Calculated properties

Q: What does OFR2 give for TiCrSi₃C₅ in P3m1, no. 156 (remark: doubtful: the gap is so narrow that the bands may be crossed or inverted)?
A: The theoretical band gap is 0.14 eV.

Task: estimate the PBEsol result for Rb₂Mg₂PBi in P4mm, no. 99.
Answer: volume 30.5 Å³/atom

Task: estimate the PET-OMat-S (machine-learned potential) result for ZnCo₂Nb in Fm3̄m, no. 225 (+2.4% biaxial strain in the (001) plane, other dimensions held) (remark: without LO-TO splitting).
Answer: highest zone-center phonon frequency 200 cm-1

Q: What does LAK give for RhKTe₂ in P3̄m1, no. 164?
A: The hole mass (harmonic mean over directions) is 0.593 m_e.

Task: estimate the PET-MAD-S 1.6 (machine-learned potential) result for Si₃Ge₂Sn in I4̄m2, no. 119 (-1.2% uniaxial strain along [001]).
Answer: volume 23.1 Å³/atom

Q: What does r2SCAN give for Al₂ZnNiIr₂Nb₃ in Amm2, no. 38?
A: The density is 10.27 g/cm³, the mean distance to the nearest neighbour is 2.600 Å, the lattice constant a is 2.925 Å, the lattice constant b is 12.65 Å, the lattice constant c is 7.349 Å and the mean distance from the Nb site to its 13 nearest neighbours is 2.839 Å.

Task: estimate the LDA result for Mn2CoZn in P4mm.
Answer: net magnetic moment 1.90 μB/atom

Q: What does PBEsol give for Si₆MoWCo₄ in I4/mmm, no. 139?
A: The density of states within about 0.4 eV of the Fermi level is 0.727 states/eV per atom.

Task: estimate the PBEsol result for Pb₃Sr₂BaSe₆ in C2/m, no. 12.
Answer: hole mass (harmonic mean over directions) 0.327 m_e, shear modulus (Hill average) 26.05 GPa, Young's modulus (Hill average) 66.15 GPa, highest zone-centre vibration of the computed cell 145.9 cm⁻¹, Poisson's ratio (Hill average) 0.270 and longitudinal speed of sound in a polycrystal 3.573 km/s

Task: estimate the PET-OMAD-S (machine-learned potential) result for Ga₃AlP₂Sb₂ in C2, no. 5.
Answer: volume 23.9 Å³/atom

Task: estimate the HSE06 result for RuSrTeO₆ in P312, no. 149 (at 20 GPa).
Answer: volume 12.1 Å³/atom

Q: What does PBEsol give for In₃AlP₄ in P4̄3m, no. 215 (-2% uniaxial strain along [111])?
A: The lowest optical phonon at the zone centre (negative if imaginary) is 62.58 cm⁻¹.

Task: estimate the PBEsol result for NiPdIn₂ in P4/mmm, no. 123.
Answer: formation energy -0.30 eV/atom

Task: estimate the TM result for Ir₃RuSr₈ in Pm3̄m, no. 221 (+2% uniaxial strain along [111], other dimensions held).
Answer: energy relative to the unstrained cell 1.629 meV/atom and uniaxial stress, positive in tension 0.946 GPa

Q: What does r2SCAN+D3(BJ) give for Ta₃ZrSiGe₃Te₄ in Cm, no. 8?
A: The density of states within about 0.4 eV of the Fermi level is 0.378 states/eV per atom, the highest zone-centre vibration of the computed cell is 355.3 cm⁻¹ and the energy of mixing from ZrTa3Si4Te4 and ZrTa3Ge4Te4 in the I4mm structure is 1.978 meV/atom.

Q: What does PBEsol give for PdPt₆Ti in P4/mmm, no. 123 (at 5 GPa)?
A: The theoretical band gap is 0.00 eV.

Task: estimate the PBEsol result for Al₄PN₂Sb in Pm, no. 6.
Answer: density of states within about 0.2 eV of the Fermi level 0.141 states/eV per atom

Q: What does HSE06+BSE give for Hf₂SrBaO₆ in R3, no. 146 (at 5 GPa)?
A: The refractive index at 589 nm with excitons is 2.044.

Q: What does HSE06 give for wurtzite boron nitride (-2.4% uniaxial strain along [1-100])?
A: The theoretical band gap is 6.46 eV.
As measured, unstrained BN (hexagonal, P63/mmc) has a band gap of 6.4 eV (approximate).

Q: What does r2SCAN give for Cu₃SrBaO₅ in Amm2, no. 38 (-3% biaxial strain in the (001) plane)?
A: The volume is 14.2 Å³/atom.

Q: What does LDA give for CsO₄I in F4̄3m, no. 216?
A: The theoretical smallest direct gap is 1.514 eV.

Task: estimate the MVS result for half-Heusler lithium zinc nitride.
Answer: theoretical band gap 1.44 eV
Experimentally, it has a band gap of 1.98 eV (photoacoustic spectroscopy).

Q: What does HSE06 give for LuBi₂O₄F in C2/m, no. 12?
A: The theoretical band gap is 3.41 eV.

Task: estimate the r2SCAN result for Cu₂Ir in C2/m, no. 12.
Answer: lowest optical phonon at the zone centre (negative if imaginary) 84.93 cm⁻¹